DFT (r2SCAN) predicts that wurtzite MgTe [P63mc] (+3% shear strain between [11-20] and [0001]) has a total energy per atom referenced to zero strain of 1.105 meV atom⁻¹ and a τ of 0.350 GPa.
r2SCAN+D3(BJ)-ATM gives Ta3W intermetallic [Immm] a volume per atom of 17 Å³ per atom.
rVV10 gives TiPtS3Se [P3m1] (+1.6% (0001) biaxial strain) (remark: without LO-TO splitting) a maximum zone-center phonon frequency (no LO-TO splitting) of 311 cm⁻¹.
PET-MAD-S 1.6 (machine-learned potential) gives MgHgZnSe3 (magnesium mercury zinc selenide) [P3m1] (-1% (11-20) biaxial strain) (remark: without LO-TO splitting) a maximum zone-center phonon frequency (no LO-TO splitting) of 305 cm⁻¹.
DFT (PBEsol) gives Ge2BiInTe5 [Cm] (remark: doubtful: differences from other cells or methods may come from unequal k-meshes, smearings or other settings) a softest optical mode frequency at q = 0 (negative if unstable) of -41.78 cm⁻¹.
optB88-vdW predicts that Au2GaAlO4 [Pnnm] has a calculated energy band gap of 0.4 eV.
r2SCAN+D3(BJ) predicts that η-AuSn4 [Ccce] (-0.8% biaxial strain in the (001) plane) has a calculated energy band gap of 0.0 eV.
DFT (r2SCAN) predicts that Ti2TaSi2 [P4/mbm] has a ρ of 7.270 g/cm3, an average nearest-neighbor distance of 2.501 angstrom, a lattice parameter a of 6.681 angstrom, a c-axis length of 3.407 angstrom and a ⟨d⟩ from the Ta site to its 4 NNs of 2.636 angstrom.
QSGW gives SrMg2TeO6 [R-3] (at 5 GPa) a calculated energy band gap of 7.3 eV.
WC gives InBi2AsTa4O16 [P1] (remark: doubtful: it includes the strain energy of another functional's geometry) an enthalpy of formation of -2.3 eV per atom.
r2SCAN+D3(BJ) predicts that BrCl [Cmcm] (+1% (100) biaxial strain) (remark: doubtful: it relaxed to a cell whose proportions differ from the given one's by over 8%) has a calculated direct band gap of 2.065 eV.
hybrid DFT (HSE06) predicts that perovskite SrFeO3 has an average DOS within approximately ±0.4 eV of the Fermi level of 0.078 states/eV per atom, a spin polarization near EF of 98.74 % and a highest spin magnetic moment among all atomic sites of 3.638 μB. When SrFeO3 (Pm-3m) is measured, the ordered moment is 2.96 μB (cubic perovskite, single crystal, for Fe, 2 K, single-crystal neutron diffraction).
BEEF-vdW gives TiGeSi [Imm2] an average DOS within approximately ±0.2 eV of the Fermi level of 0.527 states/eV per atom and a Fermi-surface average of vF of 5.624 10⁵ m/s.
DFT (PBEsol) predicts that Na2ZnSiS2Se2 [Fmm2] (-1.2% (010) biaxial strain) has a volume per atom of 24 Å³ per atom.
DFT (r2SCAN) gives RbPbBr3 (rubidium lead bromide) [Pnma] a ρ of 4.904 g/cm3, an average nearest-neighbor distance of 3.088 angstrom, a lattice parameter a of 9.538 angstrom, a lattice constant b of 4.590 angstrom, a c-axis length of 16.47 angstrom and a mean interatomic distance between rubidium and its 9 nearest neighbouring atoms of 3.655 angstrom. In the lab, it shows a = 9.354, b = 4.591, c = 16.372 Å (on the paper's own axes).
DFT (r2SCAN) gives In2GaAlSe4 [C2] (+1.5% biaxial strain in the (001) plane) a softest optical mode frequency at q = 0 (negative if unstable) of 23.33 cm⁻¹, a direction-averaged optical dielectric constant of 8.250 and a long-wavelength index of refraction (isotropic average) of 2.872.
PET-OMat-S (machine-learned potential) predicts that TiPdCuIn intermetallic [F-43m] has a softest optical mode frequency at q = 0 (negative if unstable) of 108.5 cm⁻¹.
PET-MAD-S 1.6 (machine-learned potential) predicts that Na4Br3F [Pm-3m] (remark: doubtful: the cell and its end members may not have kept one structure) has an energy of mixing ΔE_mix (reference states: NaF and NaBr, both in space group Fm-3m) of 138.5 meV atom⁻¹.
DFT (r2SCAN) predicts that SrHfF6 (strontium hafnium fluoride) [R-3m] has a static dielectric constant κ of 25.
DFT (PBEsol) gives Ti2Ru3Sn intermetallic [P-3m1] a B0 of 230 GPa.
DFT (r2SCAN) predicts that Hf3NbC4 (hafnium niobium carbide) [P4/mmm] has an enthalpy of formation of -1.0 eV per atom.
DFT (LDA) predicts that Au2HPS4 [P1] (remark: doubtful: it includes the strain energy of another functional's geometry) has an enthalpy of formation of -0.1 eV per atom.
DFT (PBEsol) gives Sc3Al intermetallic [I4/mmm] (in the Sc3Ga lattice) a phonon-induced electrical resistivity parallel to the basal plane at 300 K of 64.09 μΩ cm, a phonon-limited resistivity along the c axis at 300 K of 37.27 μΩ cm, an EPC constant λ of 0.344 and a mean free path of electrons at 300 K of 3.650 nm.
PBEsol+DMFT gives RuGe [P6/mmm] a maximum PM-phase persistent d-shell moment of 0.294 μB, a largest equal-time local magnetic moment of any d shell of 1.497 μB and a quasiparticle mass enhancement of 1.379.